formula	space group	case	theory	remark	result	experimental value
GaAl3As4	P3m1	-	RS-DDH	-	computed smallest direct gap 1.849 eV	Ga0.25Al0.75As (alloy, F-43m): smallest direct gap = 2.42 eV (300 K, Schottky barrier photoresponse)
CdF2	P42/mnm	-	mTASK	-	computed band gap 5.6 eV	CdF2 (Fm-3m): band gap = 8.0 eV (approximate)
Cs2CdCl2Br2	I4/mmm	-	PBE0	without LO-TO splitting	top optical phonon 191 cm⁻¹	-
NaCa2PO	P4/mmm	-	DFT (r2SCAN)	-	hole mass (harmonic mean over directions) 0.279 m_e	-
LuCo2Ge2	I4/mmm	-	WC	-	density of states within about 0.2 eV of the Fermi level 0.586 states/eV per atom	-
PbCl2	P21/m	-	SevenNet-l3i5 (machine-learned potential)	-	volume 31 Å³ per atom	PbCl2 (Pnma): volume = 25.91 Å³/atom (diffraction)
AlGaS2Se	Cm	-	DFT (r2SCAN)	-	highest zone-centre vibration of the computed cell 435.6 cm⁻¹	-
HgIn2PbBr4	C2/m	-	evGW0@r2SCAN	-	computed smallest direct gap 2.573 eV	-
Ti4AuZn	P4/mmm	-	optB88-vdW	doubtful: it includes the strain energy of another functional's geometry	energy of formation -0.3 eV per atom	-
GaAl2P3	I-4m2	+1% biaxial strain in the (001) plane	GFN1-xTB (tight binding)	-	energy relative to the unstrained cell 1.358 meV/atom; mean in-plane stress, positive in tension 0.992 GPa	-
TiS	P63/mmc	-	vdW-DF3-opt1	without LO-TO splitting	top optical phonon 356 cm⁻¹	-
Si5C3	R3m	-1% uniaxial strain along [0001]	non-SCC DFTB (tight binding)	doubtful: it relaxed to a cell whose proportions differ from the given one's by over 8%	energy relative to the unstrained cell 1.652 meV/atom; uniaxial stress, positive in tension -3.551 GPa	-
OsP2	Pnnm	on the lattice of OsAs2	M06	-	computed band gap 1.9 eV	unstrained OsP2 (Pnnm): optical gap = 1.2 eV (ceramic, 298 K, approximate, sintered sample, diffuse reflectance)
K5H4F	R-3m	-	DFT (r2SCAN)	-	lattice constant a 3.941 Å; lattice constant c 48.26 Å; density 1.677 g/cm³; mean distance to the nearest neighbour 2.777 Å	-
RhAl	P4mm	-	DFT (r2SCAN)	-	volume 14 Å³ per atom	-
BaRhPO6	P312	-	hybrid DFT (HSE06)	-	largest spin moment on one atom 1.011 μB	-